Calculated properties

Formula; Space group; Case; Method; Remark; Result; observed
tetragonal MgNi2Al; P4/mmm; -; r²SCAN+rVV10; -; atomic volume 12.6 Å3/atom; -
monoclinic Cs5K3S2Se2; Cm; -; r2SCAN; -; atomic volume 43.6 Å3/atom; -
Ca2LaTaO6; R-3; -; r2SCAN; -; calculated energy band gap 4.31 eV; -
orthorhombic In3AlSbAs3; Pmm2; -; GW (G0W0 from r²SCAN); -; calculated energy band gap 0.74 eV; -
monoclinic TiW2NbC2; Pm; -; HSE06; -; calculated energy band gap 0.00 eV; -
Lu2AsBi; R-3m; -1.2% biaxial strain in the (0001) plane; PBEsol; -; "electronic DOS in a window of about ±0.2 eV centered on the Fermi energy 0.219 states/eV per atom; mean magnitude of the group velocity on the Fermi surface 6.790 10⁵ m/s; elastic strain energy 2.571 meV per atom; mean in-plane stress σ∥ (positive = tensile) -1.289 GPa"; -
cubic MnZn12; Im-3; -; SevenNet-l3i5 (machine-learned potential); -; "G_VRH 8.70 GPa; isotropic Young's modulus in the Voigt–Reuss–Hill (VRH) scheme 25.04 GPa; stiffness matrix element C11 72.50 GPa; stiffness matrix element C12 65.72 GPa; stiffness matrix element C44 16.02 GPa; Poisson's ratio νH in the Hill approximation 0.439"; -
tetragonal RbLi2TeF; P4/mmm; -; PBEsol; -; stiffness matrix element C44 5.81 GPa; -
trigonal SrZnBiH; P3m1; -; r²SCAN+SOC; -; calculated energy band gap 0.28 eV; -
Ni3Sn-type LaAl3; P63/mmc; -; mBEEF; doubtful: it includes the strain energy of another functional's geometry; formation energy per atom -0.47 eV per atom; formation enthalpy = -176 kJ/mol, or -0.456 eV/atom (powder, direct calorimetry)
trigonal GaAl2N3; P3m1; -2% uniaxial strain along [0001]; r2SCAN; -; "a 3.131 angstrom; lattice parameter c 7.494 angstrom; density 4.324 g/cm³; mean distance to the closest neighbouring atom 1.882 angstrom; shortest Ga nearest-neighbour distance 1.924 angstrom; longest Ga bond length in the first coordination shell 1.939 angstrom"; -
tetragonal MgLa2Zn; P4/mmm; -; LDA; -; "electronic DOS in a window of about ±0.2 eV centered on the Fermi energy 0.906 states/eV per atom; mean magnitude of the group velocity on the Fermi surface 3.279 10⁵ m/s"; -
tetragonal Al2Te5; I4/m; -; PET-OMAD-S+D3(BJ) (machine-learned potential); -; "average κL at room temperature 2.779 W/m·K; lattice contribution to the thermal conductivity normal to the c axis at room temperature 2.696 W/m·K; lattice thermal conductivity κL along c at room temperature 2.943 W/m·K; average κL at room temperature (isotopically pure) 2.824 W/m·K"; -
CrNi5; F-43m; -; HSE06; not the ground state; formation energy per atom 0.13 eV per atom; -
rhombohedral Se4O9; R-3; -; r²SCAN+D3(BJ); -; "hole effective mass mh* harmonically averaged over directions 4.399 m₀; highest Gamma-point phonon wavenumber of the calculated cell 854.5 cm^-1"; -
tetragonal W5Nb3; P-4m2; -; mBEEF; -; atomic volume 16.5 Å3/atom; -